Simulation summary

Crystal; Symmetry; System; Theory; Remark; Calculated band gap [eV]; observed
LiGeBiSe3; Cm; -; MS1; -; 0.4; -
monoclinic TiPd2Cu4; C2/m; -; DFT-PBEsol; -; 0.0; -
tetragonal Sc2NiGa; P4/mmm; -; MS-B86bl; -; 0.0; -
monoclinic C4H10Cl2N10Zn; C2/c; +1.2% biaxial strain in the (001) plane; MS1; -; 4.8; -
CsGeBr3; P4/mmm; -; DFT-HSE06; -; 1.2; -
orthorhombic MnPd11; Immm; spins alternating (001) planes; DFT-r2SCAN; -; 0.0; -
cubic FeTi2S4; F-43m; +3% biaxial strain in the (111) plane, other dimensions held; DFT-PBEsol; -; 0.0; -
tetragonal AgCu2VSe4; P-42m; -; DFT-HSE06; -; 1.6; -
tetragonal MgMnCoPt; P-42m; +1% biaxial strain in the (100) plane; DFT-HSE06; -; 0.0; -
CoPd5; Cmmm; at 5 GPa; DFT-r2SCAN; -; 0.0; -
monoclinic Rb2AgTlF6; C2/m; -; DFT-HSE06; -; 2.7; -
rhombohedral CdHg3MgTe5; R3m; at 4.5 GPa; DFT-PBEsol; -; 0.0; -
tetragonal Au2CuSbS4; I-42m; on the lattice of Ag2CuSbS4; DFT-HSE06; -; 0.0; -
Ni3Cd; I4/mmm; on the lattice of Ni3Zn; DFT-PBEsol; -; 0.0; -
trigonal Pb5Si10C; P3m1; -; vdW-DF2; -; 0.0; -
Li4In2Al2Se3S5; P1; -; DFT-HSE06; -; 3.6; -
monoclinic LaWO4; C2/c; +1% biaxial strain in the (010) plane; DFT-r2SCAN; -; 0.0; -
tetragonal LaScOSe2; P4/nmm; on the lattice of LaInOSe2; DFT-HSE06; -; 1.0; -
rhombohedral HgZnSTe; R3m; -; B3PW91; -; 0.9; -
ScTaN2O; Fmmm; -; DFT-HSE06; -; 1.9; -
Mg2PdAl; P63/mmc; -; DFT (LDA); -; 0.0; -
LaYPt4Ni6; Immm; spins alternating (010) planes; DFT-HSE06; -; 0.0; -
orthorhombic KNp2Te6; Immm; +3% biaxial strain in the (001) plane, other dimensions held; DFT-r2SCAN; -; 0.0; -
NiAs-type magnesium sulfide; -; -; DFT-HSE06; -; 4.5; -
tetragonal MgSc2Ir; P4/mmm; -0.5% biaxial strain in the (110) plane; LDA (VWN); -; 0.0; -
monoclinic C14H8S6; P21/c; at 2 GPa; DD-RSH-CAM; -; 2.1; -
monoclinic MgCd3Se4; C2/m; +2% uniaxial strain along [100]; DFT-HSE06; -; 0.6; -
monoclinic C6H6N2O4S; Cc; -; r2SCANh; -; 3.7; -
tetragonal Pb2Sn2STe3; P4mm; -; LAK; -; 0.4; -
rhombohedral LaHgSbS; R-3m; -3.6% biaxial strain in the (0001) plane; DFT-PBEsol; doubtful: the gap is so narrow that the bands may be crossed or inverted; 0.1; -
K3Na2AuO2Te; P-4m2; -1% biaxial strain in the (001) plane; DFT-HSE06; -; 2.7; -
BaMgBiF; P4/nmm; -; DFT-HSE06; -; 1.5; band gap = 0.9 eV (LaOAgS-type (1111) tetragonal, powder, diffuse reflectance)